Simulation summary

| Compound | Space group | Case | Functional | Remark | Result | expt. |
|---|---|---|---|---|---|---|
| Ca2MgPd4Sb3 | P-4m2 | neutral Pd vacancy (site 1 of 3), 30-atom cell, from the pure elements | HSE06 | doubtful: it includes the strain energy of another functional's geometry | defect formation energy 1.51 eV | - |
| AuTiZn$_2$ | - | (110) thin film, about 9 Å thick, with magnesium in place of the outermost zinc | PBEsol | - | density of states within about 0.2 eV of the Fermi level 0.596 states/eV per atom | - |
| GaS | Pnnm | (100) surface, 10.4 Å film | PBEsol | - | surface energy 0.17 J/m2 | - |
| BiScTe$_3$ | - | neutral Sc-on-Bi antisite defect ($\mathrm{Sc_{Bi}}$) in a sheet, 35-atom supercell | PBEsol | doubtful | ionization energy 5.85 eV | - |
| monoclinic In$_2$N$_6$Sc$_3$Y | P2/m | neutral Sc monovacancy ($\mathrm{V_{Sc}}$) (site 1 of 2), 24-site supercell, all Δμ = 0 relative to the elemental phases | PBEsol | doubtful | defect formation energy 9.70 eV | - |
| tetragonal GaPt$_3$ | I4/mcm | - | HSE06 | - | density of states within about 0.2 eV of the Fermi level 0.421 states/eV per atom | - |
| trigonal AgCuIn$_2$Ni$_2$(11-20) surface | P3m1 | 4.3-Å-thick slab | LDA | - | density of states within about 0.2 eV of the Fermi level 0.702 states/eV per atom | - |
| monoclinic Mo$_4$V(001) surface | C2/m | 10.7-Å-thick slab | rMGGAC | - | work function 3.81 eV | - |
| orthorhombic ordered Cd$_{0.6}$Hg$_{0.4}$Se | Imm2 | substitutional Cl on the Se site ($\mathrm{Cl_{Se}}$) (site 1 of 3), 4% Cl doping | PBEsol | - | calculated gap between filled and empty levels 0.000 eV | - |
| orthorhombic Fe$_3$IrRu$_5$ | Imm2 | - | r²SCAN | - | density of states within about 0.4 eV of the Fermi level 0.975 states/eV per atom; spin polarisation near the Fermi level -20.37 %; largest spin moment on one atom 2.868 μB | - |
| Hf3Ti2In3 | P63/mcm | - | HSE06 | - | elastic constant C33 220.3 GPa; elastic constant C44 61.39 GPa; Poisson's ratio (Hill average) 0.281 | - |
| monoclinic ordered Hf$_{0.125}$Zr$_{0.875}$N | C2/m | substitutional Se on the N site ($\mathrm{Se_{N}}$) (site 4 of 4), 1 out of 24 | PBEsol | - | density of states within about 0.4 eV of the Fermi level 0.335 states/eV per atom | - |
| B27 SiTi | - | substitutional Ag on the Si site ($\mathrm{Ag_{Si}}$), 1 out of 16 | PET-OMat-S (machine-learned potential) | - | substitution energy 2.31 eV | - |
| tetragonal AgBaIn$_6$ | P4/mmm | substitutional Pd on the Ag site ($\mathrm{Pd_{Ag}}$), 1 out of 4 | HSE06 | - | density of states within about 0.4 eV of the Fermi level 0.299 states/eV per atom | - |
| rhombohedral Li$_3$SSe$_3$Ta | R3m | - | HSE06 | - | calculated widest gap near the Fermi level 3.638 eV; calculated gap between filled and empty levels 3.638 eV | - |
| monoclinic CoSiZr | P2$_1$/m | - | PBEsol | - | bulk modulus 184 GPa | - |
| Ti6Al2O | P-3m1 | (10-10) surface, 9.9 Å film | SCAN+rVV10 | - | calculated band gap 0.00 eV | - |
| tetragonal LaNiSb$_2$ | P4/nmm | substitutional Al on the Ni site ($\mathrm{Al_{Ni}}$), 12.5% Al doping | LDA | - | density of states within about 0.4 eV of the Fermi level 0.583 states/eV per atom | - |
| IrNi | Pmmn | - | r²SCAN | - | lattice constant a 2.662 Å; lattice constant b 4.289 Å; lattice constant c 4.412 Å; density 16.55 g/cm³; mean distance to the nearest neighbour 2.552 Å; mean distance from Ni to its 12 nearest neighbours 2.609 Å | - |
| L1₂-ordered AgPd$_3$(111) surface | - | 6.8-Å-thick slab | HSE06 | doubtful | density of states within about 0.2 eV of the Fermi level 0.649 states/eV per atom | - |
| tetragonal ordered Hf$_2$In$_{0.5}$Ga$_{0.5}$ | P4/mcc | neutral Hf-on-Ga antisite defect ($\mathrm{Hf_{Ga}}$), 24-atom supercell | r²SCAN | - | density of states within about 0.4 eV of the Fermi level 0.740 states/eV per atom | - |
| monoclinic CuHgO$_2$(010) surface | C2/m | 6.0-Å-thick slab | PBEsol | - | largest spin moment on one atom 0.000 μB | - |
| tetragonal Ge$_2$Nb$_2$W | P4/mbm | - | PBEsol | - | volume 15.9 Å³/atom | - |
| monoclinic AuV(010) surface | P2$_1$/m | 4.1-Å-thick slab | WC | - | work function 4.13 eV | - |
| tetragonal Ca$_2$H$_4$Pd | I4/mmm | neutral Ca monovacancy ($\mathrm{V_{Ca}}$), 35-site supercell, all Δμ = 0 relative to the elemental phases | LDA | doubtful: it includes the strain energy of another functional's geometry | defect formation energy 6.21 eV | - |
| orthorhombic CaIrLa | Pnma | neutral Ir monovacancy ($\mathrm{V_{Ir}}$), 24-atom supercell | HSEsol | - | density of states within about 0.4 eV of the Fermi level 0.539 states/eV per atom | - |
| BaBi2O6 | P-31m | (10-11) surface, 7.4 Å film | HSE06 | - | mean distance to the nearest neighbour 2.107 Å; distance between the film's outermost nuclei 5.801 Å; shortest distance between two atoms 1.954 Å | - |
| tetragonal CoMo$_2$Ni | P4/mmm | neutral Mo monovacancy ($\mathrm{V_{Mo}}$), 32-atom supercell | PBEsol | - | density of states within about 0.4 eV of the Fermi level 0.924 states/eV per atom; net spin moment of the cell 0.000 μB; largest spin moment on one atom 0.000 μB | - |
| monoclinic Ba$_3$Pd$_2$Zn$_4$(001) surface | C2/m | 8.8-Å-thick slab | HSE06 | doubtful | density of states within about 0.2 eV of the Fermi level 0.596 states/eV per atom | - |
| tetragonal CrKNa$_2$O$_4$ | I-42m | - | HSE06 | - | density of states within about 0.4 eV of the Fermi level 0.000 states/eV per atom; largest spin moment on one atom 0.837 μB | - |
| monoclinic BFS | P2$_1$/m | neutral F monovacancy ($\mathrm{V_{F}}$), 24-atom supercell | DD-r2SCANH | doubtful | calculated widest gap near the Fermi level 3.696 eV | - |
| Sr2CuO3 | Immm | - | MS-PBEl | - | calculated band gap 0.00 eV | band gap = 1.5 eV (single-chain cuprate) |